When Ga₂InO₆Sc [No. 44] is calculated with MACE-MPA-0 (machine-learned potential), the volume per atom is 11.7 A^3/atom.
We ran r2SCAN on CaKP [No. 129] and found that its volume per atom is 31.4 A^3/atom.
As measured, LuO4Ta (P2/c) has a volume of 11.92 Å³/atom (diffraction). We ran r2SCAN on M'-type LuO₄Ta and found that its volume per atom is 12.0 A^3/atom.
We ran PET-MAD-S 1.6+D3(BJ) (machine-learned potential) on ordered Cd₀.₄Zn₀.₆Se₀.₄Te₀.₆ [No. 8] and found that its volume per atom is 28.1 A^3/atom.
We ran r²SCAN+D3(BJ) on FeNb₂S₆ [No. 8] and found that its volume per atom is 18.2 A^3/atom.
When Zr6VSb2 [P-62m] is calculated with HSE06, the volume per atom is 21.6 A^3/atom.
We ran r²SCAN+SOC on ordered WGe₀.₅Si₁.₅ [No. 11] and found that its volume per atom is 13.8 A^3/atom.
When La₄PdS₂Se [No. 10] is calculated with MACE-MPA-0 (machine-learned potential), the volume per atom is 27.0 A^3/atom.
When Co₇Ta₆ [No. 166] is calculated with r2SCAN, the volume per atom is 13.4 A^3/atom.
When ordered Ba₀.₂₅Sr₀.₇₅AgAs₀.₅Sb₀.₅ [No. 8] is calculated with PBEsol, the volume per atom is 26.6 A^3/atom.
When CaZnAsCl [R-3m] is calculated with LDA, the volume per atom is 21.6 A^3/atom.
We ran SevenNet-0 (machine-learned potential) on MgPbSe₃Sn [No. 156] and found that its volume per atom is 26.3 A^3/atom.
When Te₃Ti [No. 11] is calculated with r²SCAN+D3(BJ), the volume per atom is 27.1 A^3/atom.
When CaNiRhSi₂ [No. 119] is calculated with MACE-MPA-0 (machine-learned potential), the volume per atom is 16.2 A^3/atom.
When Ni8ZnSi2 [Immm] is calculated with PBEsol, the volume per atom is 10.9 A^3/atom.
We ran AM05 on ordered MgSe₀.₇₅S₀.₂₅ [No. 221] and found that its volume per atom is 20.0 A^3/atom.
We ran r2SCAN on LaCu4Al [Cmmm] and found that its volume per atom is 16.2 A^3/atom.
When MoSe₂Te₂Ti [No. 12] is calculated with rev-vdW-DF2, the volume per atom is 23.6 A^3/atom.
When Al₂CuSc₃ [No. 123] is calculated with PBEsol, the volume per atom is 18.2 A^3/atom.
When In2CS [P-4m2] is calculated with HSE06, the volume per atom is 20.6 A^3/atom.
When ScAg5 [Amm2] is calculated with PBEsol, the volume per atom is 17.2 A^3/atom.
We ran PBEsol on CuNi [No. 12] and found that its volume per atom is 10.8 A^3/atom.
When MgNi5P2 [Immm] is calculated with PBEsol, the volume per atom is 12.0 A^3/atom.
We ran PBEsol on Pt₅Rh [No. 65] and found that its volume per atom is 14.8 A^3/atom.